Calculated properties

crystal  symmetry  case  method  remark  result  expt.
rhombohedral AsGaSe$_{2}$Te  R3m, no. 160  -  optB88-vdW  -  volume 25.6 Å³/atom  -
C15 CaPd$_{2}$  Fd-3m, no. 227  P = 8 GPa  r2SCAN meta-GGA  -  lowest optical phonon at the zone centre (negative if imaginary) 67.33 cm⁻¹  -
cubic Ni$_{2}$CuSn  Pm-3m, no. 221  -  GGA-PBE  -  volume 13.6 Å³/atom  Ni2CuSn (Fm-3m): volume = 13.05 Å³/atom (diffraction)
rhombohedral La$_{2}$Au$_{4}$AgPb  R-3m, no. 166  -  GGA-PBE  -  lattice constant a 5.132 Å; lattice constant c 25.23 Å; density 11.95 g/cm³; mean distance to the nearest neighbour 3.071 Å  -
stannite Ag$_{2}$ZnSnS$_{4}$  -  -  DFT-LDA  doubtful: it includes the strain energy of another functional's geometry  formation energy -0.40 eV/atom  -
B2PN  P-4m2  -2.4% biaxial strain in the (001) plane  GFN1-xTB (tight binding)  -  hole mass (harmonic mean over directions) 0.383 m_e; energy relative to the unstrained cell 16.24 meV/atom; mean in-plane stress, positive in tension -12.71 GPa  -
cubic Cs$_{2}$PdF$_{6}$  Fm-3m, no. 225  -  r2SCAN meta-GGA  -  mean electron effective mass 3.27 m_e  -
tetragonal WCoGe$_{2}$Si$_{2}$  P4/mmm, no. 123  -  GGA-PBEsol  -  lowest optical phonon at the zone centre (negative if imaginary) 95.10 cm⁻¹  -
rhombohedral CeY  R-3m, no. 166  -  GGA-PBE  -  net magnetic moment 0.41 μB/atom  -
rhombohedral Sc$_{8}$AlBN$_{10}$  R-3m, no. 166  -  DFT-LDA  doubtful: it includes the strain energy of another functional's geometry  formation energy -1.91 eV/atom  -
Y3Si6N11  P4bm  +1% uniaxial strain along [001]  GGA-PBE  -  mean electron effective mass 0.98 m_e  -
HfMoN2  Pmmn  -  PBE+rVV10L  -  density of states within about 0.2 eV of the Fermi level 0.157 states/eV per atom  -
monoclinic AlB$_{7}$N$_{8}$  Cm, no. 8  (001) biaxial strain, ε = +3%  r2SCAN meta-GGA  -  calculated band gap 4.25 eV  -
tetragonal ordered Cd$_{0.5}$Zn$_{0.5}$Se  P-4m2, no. 115  -  HSE06@PBE  -  calculated smallest direct gap 1.743 eV  Cd0.5Zn0.5Se (alloy, F-43m): band gap = 2.1 eV (experimental value quoted from Adachi's 2009 compilation)
TiTaGe2Si2  C2  -  PET-OMAD-S (machine-learned potential)  -  volume 14.8 Å³/atom  -
orthorhombic YLaAl$_{2}$Si$_{2}$  Imm2, no. 44  -  GGA-PBE  doubtful  density of states within about 0.2 eV of the Fermi level 0.159 states/eV per atom  -
tetragonal Cs$_{2}$Cr$_{4}$O$_{9}$  P4$_{2}$/m, no. 84  -  r2SCAN meta-GGA  -  largest spin moment on one atom 2.020 μB  -
Hf3Si3As8  C2  -  PET-OMat-S+D3(BJ) (machine-learned potential)  -  volume 21.7 Å³/atom  -
tetragonal GeBiInTe$_{4}$  I-4m2, no. 119  -  GGA-PBE  -  volume 33.1 Å³/atom  -
orthorhombic LuSc$_{2}$N$_{3}$  Immm, no. 71  +0.8% uniaxial strain parallel to [001]  MACE-MPA-0 (machine-learned potential)  without LO-TO splitting  highest zone-center phonon frequency 545 cm-1  -
orthorhombic Cu$_{3}$TaSe$_{2}$S$_{2}$  Cmm2, no. 35  -  DFT-LDA  -  calculated band gap 1.61 eV  -
Sc2PbZrO6  R32  -  GGA-PBE  -  hole mass (harmonic mean over directions) 2.662 m_e  -
orthorhombic HfVTi$_{2}$O$_{8}$  Cmmm, no. 65  using the HfNbTi$_{2}$O$_{8}$ cell parameters  TPSS  -  net magnetic moment 0.08 μB/atom  -
hexagonal TiO$_{2}$  P6$_{2}$22, no. 180  -  GGA-PBEsol  -  density 2.248 g/cm³; mean distance to the nearest neighbour 1.807 Å; lattice constant a 5.709 Å; lattice constant c 6.270 Å; mean distance from the Ti site to its 4 nearest neighbours 1.807 Å  TiO2 (rutile, P42/mnm): density = 4.26 g/cm³ (specific gravity)